{"compound": "Sn₃S₂Se₄", "space_group": "P3m1, #156", "method": "PET-OMat-S+D3(BJ) (machine-learned potential)", "volume [A^3/atom]": 24.6}
{"compound": "Ta₂WCN₂", "space_group": "Pm, #6", "method": "PBE", "a-axis length [Å]": 5.187, "b-axis lattice constant [Å]": 2.898, "c lattice constant [Å]": 5.252, "calculated density [g/cm³]": 14.16, "mean nearest-neighbour distance [Å]": 2.087, "lattice parameter β (conventional cell) [deg]": 119.5}
{"compound": "tetragonal BiOBr", "space_group": "P4/nmm, #129", "measured": "band gap 2.92 eV (experimental value quoted from Springer Materials)", "method": "HSE06@PBE", "theoretical band gap [eV]": 3.06}
{"compound": "clinoenstatite-type MgGeO₃", "measured": "volume 10.88 Å³/atom (293 K, diffraction)", "method": "PBEsol+D3(BJ)", "volume [A^3/atom]": 10.9}
{"compound": "MgSnO₂", "space_group": "Pm, #6", "system": "with the lattice vectors of CdSnO₂", "method": "rev-vdW-DF2", "electron band mass [m0]": 0.47}
{"compound": "La₂ScV", "space_group": "Pmm2, #25", "method": "LDA", "calculated density [g/cm³]": 6.457, "mean nearest-neighbour distance [Å]": 3.074, "a-axis length [Å]": 3.402, "b-axis lattice constant [Å]": 4.980, "c lattice constant [Å]": 5.673, "average nearest-neighbor distance at the 12-coordinate V site [Å]": 3.223}
{"compound": "CeLaTe6", "system": "sheet", "method": "r²SCAN", "magnetic moment [μB/atom]": 0.10}
{"compound": "Au₂CuInSn₄", "space_group": "P2/m, #10", "method": "r²SCAN", "volume [A^3/atom]": 23.4}
{"compound": "rhombohedral Sb₂Se₃", "space_group": "R-3m, #166", "measured": "Sb2Se3 (Pnma): volume 27.09 Å³/atom (diffraction)", "method": "PBE+D3(BJ)", "volume [A^3/atom]": 26.3}
{"compound": "CsPbFBr₂", "space_group": "P4/mmm, #123", "method": "PBE", "hole effective mass (harmonic mean over directions) [m0]": 0.233}
{"compound": "AuAlPCl", "space_group": "R3m", "method": "PBE+D3(BJ)", "electronic DOS in a window of about ±0.2 eV centered on the Fermi energy [states/eV per atom]": 0.247, "average Fermi velocity [10⁵ m/s]": 4.512}
{"compound": "HfZrS₄", "space_group": "P-4m2, #115", "method": "PBE", "theoretical smallest direct gap [eV]": 0.880}
{"compound": "ZrGe2SiO8", "space_group": "Cmm2", "method": "HSEsol", "theoretical band gap [eV]": 4.32}
{"compound": "Cd3MnAs2I2", "space_group": "P3m1", "system": "spins ferromagnetic", "method": "r²SCAN", "theoretical band gap [eV]": 0.25}
{"compound": "cubic perovskite SrSnO₃", "system": "at 7.5 gigapascals", "method": "PBE", "remark": "doubtful", "hole effective mass (harmonic mean over directions) [m0]": 0.990}
{"compound": "BaSrTi₂O₆", "space_group": "P4/mmm, #123", "method": "r²SCAN", "volume [A^3/atom]": 12.4}
{"compound": "Ru2NiAgAl4", "space_group": "R-3m", "method": "SevenNet-0 (machine-learned potential)", "remark": "without LO-TO splitting", "top zone-centre optical mode [cm^-1]": 284}
{"compound": "Zn₄S₃Se", "space_group": "Pm, #6", "method": "PBE+D3", "electron band mass [m0]": 0.16}
{"compound": "CdHgZnS₃", "space_group": "P3m1, #156", "method": "PBE0@PBE", "theoretical smallest direct gap [eV]": 2.225}
{"compound": "AlB₂N₃", "space_group": "Imm2, #44", "system": "applied [010]–[001] shear of +2.25%", "method": "PBE", "remark": "doubtful", "hole effective mass (harmonic mean over directions) [m0]": 0.762}
{"compound": "ZnSiO₃ ilmenite", "method": "MACE-MPA-0 (machine-learned potential)", "C44 [GPa]": 19.84}
{"compound": "YSc₃InN₅", "space_group": "Cm, #8", "system": "(010) biaxial strain, ε = -1.5%", "method": "PET-OMAD-S (machine-learned potential)", "volume [A^3/atom]": 11.8}
{"compound": "HgZnS₂", "space_group": "P3m1, #156", "system": "(0001) biaxial strain, ε = -1.6%", "method": "PBE0@PBE", "theoretical band gap [eV]": 1.88}
{"compound": "Sr₂CuO₄", "space_group": "I4/mmm, #139", "system": "uniaxially strained by -3% along [001]", "method": "vdW-DF", "volume [A^3/atom]": 14.0}
{"compound": "rock-salt GeSe", "measured": "GeSe (Pnma): volume 22.91 Å³/atom (diffraction)", "method": "PBEsol+SOC", "volume [A^3/atom]": 21.6}
{"compound": "InFe₃O₆", "space_group": "R3, #146", "system": "(0001) biaxial strain, ε = +2%", "method": "LDA", "magnetic moment [μB/atom]": 0.50}
{"compound": "cubic diamond (C)", "system": "(111) biaxial strain, ε = -1.5%", "method": "non-SCC DFTB (tight binding)", "strain energy [meV atom⁻¹]": 11.42, "avg. in-plane stress (+ = tension) [GPa]": -22.28}
{"compound": "NbMo₂WS₈", "space_group": "P-6m2, #187", "method": "LDA", "remark": "doubtful", "electronic DOS in a window of about ±0.4 eV centered on the Fermi energy [states/eV per atom]": 0.189}
{"compound": "CoGe₂", "space_group": "I4/mmm, #139", "measured": "CoGe2 (face-centered orthorhombic): density 7.5 g/cm³", "method": "PBEsol", "calculated density [g/cm³]": 8.225, "mean nearest-neighbour distance [Å]": 2.532, "a-axis length [Å]": 3.262, "c lattice constant [Å]": 7.749, "minimum distance from Co to any other atom [Å]": 2.620}
{"compound": "SrCaSbI", "space_group": "Pmmm, #47", "method": "PET-OMAD-S (machine-learned potential)", "remark": "without LO-TO splitting", "top zone-centre optical mode [cm^-1]": 164}
{"compound": "MoSeS", "space_group": "C2/m", "method": "r²SCAN+D3(BJ)", "a-axis length [Å]": 26.04, "b-axis lattice constant [Å]": 3.235, "c lattice constant [Å]": 5.591, "calculated density [g/cm³]": 5.955, "mean nearest-neighbour distance [Å]": 2.440, "lattice parameter β (conventional cell) [deg]": 101.3}
{"compound": "CaIn", "space_group": "Pm-3m, #221", "system": "uniaxially strained by -2% along [111]", "measured": "unstrained CaIn (CsCl type, Pm-3m): a = 3.856 Å", "method": "r²SCAN", "a-axis length [Å]": 3.828, "calculated density [g/cm³]": 4.587, "mean nearest-neighbour distance [Å]": 3.265, "shortest In nearest-neighbour distance [Å]": 3.265, "distance from In to its farthest first-shell neighbor [Å]": 3.332, "strain averaged over the two transverse directions [%]": 0.241}